1. cubic Nb4Ni2N (Fd-3m): DFT (r2SCAN) net magnetic moment μ 0.0 μB per atom
2. Rb2MnF5 (P4/mmm): hybrid DFT (HSE06) computed Eg^dir 4.10 eV, density 3.39 g cm⁻³
3. tetragonal CrN (chromium nitride) (P42/mmc): DFT (r2SCAN) atomic volume 11 A^3/atom; vs experimental value: CrN (Fm-3m): volume 8.92 Å³/atom (diffraction)
4. Li5ZrN3 (Imm2): DFT (r2SCAN) density 2.97 g cm⁻³, E_coh 4.03 eV/atom
5. orthorhombic FeCoSi (Immm): DFT (r2SCAN) site magnetic moment (max.) 2.96 Bohr magnetons, magnetisation μ0M 1.09 T, absolute spin polarisation at the Fermi level 90 %, energy by which FM order is favored over the best competing order 92 meV per magnetic atom
6. trigonal Rb2Mn5O9 (P-3m1): r2SCAN+U site magnetic moment (max.) 3.71 Bohr magnetons, magnetisation μ0M 0.00 T, energy by which FM order is favored over the best competing order -1 meV per magnetic atom
7. hexagonal RbVCl3 (P63/mmc), element: V: r2SCAN+U+V average Hubbard interaction ⟨U⟩ by the linear-response (LR) method at the r2SCAN level 4.66 eV, metal–ligand ⟨V⟩ (LR, r2SCAN) 0.11 eV
8. orthorhombic Ca3Ga2Ge2 (Immm): the RPA on formation and cohesion (on PBEsol's orbitals) formation energy in the random phase approximation -0.61 eV/atom, cohesive energy E_coh from ACFDT-RPA 3.07 eV/atom
9. monoclinic RbBi2F7 (C2): hybrid DFT (HSE06) computed Eg^dir 6.84 eV
10. orthorhombic CoGeO3 (cobalt metagermanate) (Fdd2): r2SCAN+U density 5.67 g cm⁻³
11. orthorhombic LiBaSb (Pnma): DFT (PBE) E_f -1.0 eV/atom
12. orthorhombic OsAsS (Fdd2): hybrid DFT (HSE06) computed E_gap 1.6 eV; vs experimental value: OsAsS (P21/c): band gap 1.3 eV (powder, 300 K, optical)
13. γ-manganese dioxide (C2/m): DFT (PBE) site magnetic moment (max.) 2.31 Bohr magnetons, magnetisation μ0M 0.00 T, energy by which FM order is favored over the best competing order -86 meV per magnetic atom; vs experimental value: MnO2 (rutile, P42/mnm): ordered moment 2.34 μB (for Mn, neutron scattering)
14. orthorhombic Zr3Ta2Os2Ir3 (Immm): DFT (PBE) E_f -0.6 eV/atom
15. orthorhombic Ra3BaCo4O12 (Pmm2): r2SCAN+U (remark: the magnetic order is undecided) net magnetic moment μ 0.0 μB per atom
16. trigonal Cr2S2BrCl (P3m1), transition: Curie: r2SCAN+rVV10 fit to orders, Monte Carlo Curie temperature from energy mapping 312 K